Calculated properties

hexagonal ZrMoN2 in P-6m2 by optB88-vdW => N(E) within ~0.2 eV of E_F 0.405 states/eV per atom, average band velocity magnitude at E_F 4.272 10⁵ m/s
GaAlO3 in R32, +3.6% uniaxial strain along [0001] by PBE => average lateral strain -0.672 %
monoclinic Na4Mn7CoO16 in P2/m by PBE+U => formation enthalpy -1.89 eV atom⁻¹
zincblende GaAs in F-43m by PBE (remark: without LO-TO splitting) => highest-frequency Γ mode without LO–TO splitting 257 1/cm [measured: highest zone-centre phonon 269 cm⁻¹ (far-infrared ellipsometry)]
cubic LaScFe4 in F-43m by revPBE (remark: doubtful: it includes the strain energy of another functional's geometry) => formation enthalpy 0.02 eV atom⁻¹
rhombohedral ordered NiGe0.25Si0.75 in R3, ε_biax = -3% in the (0001) plane by PBE => N(E) within ~0.2 eV of E_F 0.451 states/eV per atom, E_strained − E_unstrained 17.14 meV/atom, average in-plane stress (tensile positive) -7.389 GPa
hcp Cu by MACE-MPA-0 (machine-learned potential) (remark: without LO-TO splitting) => highest-frequency Γ mode without LO–TO splitting 236 1/cm
trigonal ordered ScIn0.5Ga0.5O3 in P-3m1 by PBEsol => formation enthalpy -2.56 eV atom⁻¹
trigonal ordered InSe0.75S0.25 in P3m1 by PET-MAD-S 1.6+D3(BJ) (machine-learned potential) (remark: without LO-TO splitting) => highest-frequency Γ mode without LO–TO splitting 274 1/cm
Ge5Si3 in P3m1, +1.2% uniaxial strain along [1-100] by Tersoff (force field) (remark: without LO-TO splitting) => highest-frequency Γ mode without LO–TO splitting 496 1/cm
Na2O in Pn-3m, on the lattice of Ag2O by LDA => calculated band-gap energy 0.75 eV
Au4Ga4Se6TeS in Amm2 by PBE => cell volume per atom 38.1 A^3/atom
La2ScAlO6 in P4/mmm by PBEsol => bulk modulus B_0 186 GPa
tetragonal ordered Ge0.75Si0.25 in P-4m2, ε_biax = -3% in the (100) plane by Tersoff (force field) => cell volume per atom 21.0 A^3/atom
monoclinic ordered YSc0.5In1.5N3 in C2, [001] axis strained uniaxially by +2.4% by r2SCAN => conduction-band effective mass 0.19 mₑ
Al2PBi in P3m1, +1.6% biaxial strain in the (11-20) plane by SevenNet-0 (machine-learned potential) => cell volume per atom 26.5 A^3/atom